How well do first-principles methods describe CaGa2S4 (P21/c)?

Volume. Calculations give 22.77 Å³/atom with DFT-r2SCAN and 22.99 Å³/atom with DFT-HSE06. Experiment gives 22.55 Å³/atom (270 K, diffraction).